Simulation summary

formula & symmetry & case & measured & method & remark & result \\
\hline
cubic BaSnO3 & Pm-3m & -1% uniaxial strain along [111] & unstrained BaSnO3 (cubic perovskite, Pm-3m): smallest direct gap = 3.5 eV (approximate) & GLLB-SC & - & theoretical smallest direct gap 3.303 eV \\
C8 Ta3 Ti4 V1 & C2/m, #12 & - & - & DFT-r2SCAN & doubtful: the average over energy may be far from the value at the Fermi level itself, and can even change the other way & density of states within about 0.4 eV of the Fermi level 0.329 states/eV per atom \\
Rh1 Ru5 & Pmm2, #25 & +4.5% [100] uniaxial strain & - & DFT-PBE & - & longest distance from Ru to its first shell of neighbours 2.845 Å; mean transverse strain -1.028 % \\
In1 Nb1 O4 & Cmmm, #65 & - & - & DFT-PBE & - & hole mass (harmonic mean over directions) 1.878 m_e \\
Al7 Ni1 & I4/mmm, #139 & - & - & DFT (LDA) & - & volume 14.5 Å³ per atom \\
Al1 B7 N8 & Cmm2, #35 & -2% [001] uniaxial strain & - & HSE06@PBE & - & theoretical band gap 5.31 eV \\
Y3InAlN5 & Cm & - & - & mBJ & - & mean electron mass 0.51 electron masses \\
Ba1 C1 O3 & C2/m, #12 & - & - & AM05 & doubtful: it includes the strain energy of another functional's geometry & energy relative to the Pnma structure 28.06 meV/atom \\
MnPtNi6 & P4/mmm & +2% uniaxial strain along [110], other dimensions held & - & DFT-PBEsol & - & mean distance to the nearest neighbour 2.497 Å; shortest distance from Ni to its first shell of neighbours 2.492 Å; longest distance from Ni to its first shell of neighbours 2.563 Å \\
Fe1 Te1 & - & isolated sheet & - & DFT-PBEsol & - & work function 4.24 eV \\
SnMoSe2Te2 & P-6m2 & - & - & LAK & - & density of states within about 0.2 eV of the Fermi level 0.287 states/eV per atom \\
Ge1 Mg1 O6 Ti2 & R3, #146 & (11-20)-plane biaxial strain: -3% & - & DFT-PBEsol & - & lattice constant c 13.79 Å; density 4.552 g/cm³; mean distance to the nearest neighbour 1.908 Å; shortest distance from O to its first shell of neighbours 1.836 Å; longest distance from O to its first shell of neighbours 2.425 Å; strain normal to the (11-20) plane 2.958 % \\
LiCuO2 & C2/m & at 2.5 GPa & - & DFT-PBEsol & - & volume 9.0 Å³ per atom \\
Pt1 Se4 Sn1 & P-3m1, #164 & (0001)-plane biaxial strain: +1.5% & - & vdW-DF-cx & - & density of states within about 0.2 eV of the Fermi level 0.173 states/eV per atom; energy relative to the unstrained cell 4.159 meV/atom; mean in-plane stress, positive in tension 1.706 GPa \\
InGaTe2 & - & sheet & - & HSE06@PBE & - & theoretical band gap 1.93 eV \\
sinoite (Si2N2O) & - & strained +3% in shear between [001] and [100] & - & HSE06@PBE & - & theoretical band gap 6.38 eV \\
Mg1 P2 S6 Sn1 & - & isolated sheet, ε_biax = -0.8% in plane & - & HSE06@PBE & - & ionization potential 6.05 eV \\
Cd1 Mn1 Se2 & R3m, #160 & - & - & PET-OMat-S (machine-learned potential) & not the ground state & lowest optical phonon at the zone centre (negative if imaginary) 36.59 cm⁻¹ \\
Mg3 S1 Te2 & P3m1, #156 & - & - & DFT-PBEsol & - & bulk modulus 41 GPa \\
La1 Nb1 O6 Sn2 & P4/mmm, #123 & - & - & DFT-PBE & - & energy of formation -1.80 eV per atom \\
Al1 In1 O3 & Imma, #74 & - & - & DFT-r2SCAN & - & theoretical band gap 2.47 eV \\
C5 N1 Ti6 & P-3m1, #164 & - & - & SevenNet-0 (machine-learned potential) & - & volume 10.1 Å³ per atom \\
WO3 & Pm-3m & -2% uniaxial strain along [110] & unstrained WO3 (P21/c): smallest direct gap = 3.5 eV (direct optical gap, photoelectrochemical) & DFT-r2SCAN & - & theoretical smallest direct gap 1.544 eV \\
N2 S1 Se1 Sn1 & I-4m2, #119 & +2% [110] uniaxial strain & - & PET-MAD-S 1.6 (machine-learned potential) & - & energy relative to the unstrained cell 2.299 meV/atom; uniaxial stress, positive in tension 2.565 GPa \\
ordered Ta0.25Nb0.75N & Fmm2, #42 & - & - & MACE-MPA-0 (machine-learned potential) & - & volume 10.9 Å³ per atom \\
Na2Cu2TeO6 & C2/m & - & volume = 12.23 Å³/atom (200 K, diffraction) & MACE-MPA-0 (machine-learned potential) & - & volume 13.1 Å³ per atom \\
Cl1 O1 V1 & Pmmn, #59 & - & ordered moment = 1.3 μB (for V, 2 K, neutron powder diffraction) & LAK & - & largest spin moment on one atom 1.865 μB \\
F6 Li2 Sn1 & P-31m, #162 & - & - & DFT-PBE & - & elastic constant C33 108.0 GPa; elastic constant C44 37.75 GPa; Poisson's ratio (Hill average) 0.249; longitudinal speed of sound in a polycrystal 4.958 km/s; transverse speed of sound in a polycrystal 2.867 km/s; elastic Debye temperature 421.7 K \\
ZrTiVN3 & P3m1 & -1.6% uniaxial strain along [1-100] & - & DFT-r2SCAN & - & density of states within about 0.2 eV of the Fermi level 0.490 states/eV per atom; energy relative to the unstrained cell 3.207 meV/atom; uniaxial stress, positive in tension -6.252 GPa \\
Mo2 N3 V1 & P-3m1, #164 & pressurized to 1.5 GPa & - & SevenNet-0 (machine-learned potential) & - & volume 9.7 Å³ per atom \\
O2 Sn1 & P3_221, #154 & pressurized to 16 GPa & O2 Sn1 (P42/mnm) at ambient pressure: volume = 11.97 Å³/atom (diffraction) & DFT-PBE & - & volume 11.5 Å³ per atom \\
In1 Rb3 & Fm-3m, #225 & pressurized to 6 GPa & - & DFT-PBEsol & - & density 4.544 g/cm³; mean distance to the nearest neighbour 3.532 Å; mean distance from the Rb site to its 12 nearest neighbours 3.714 Å \\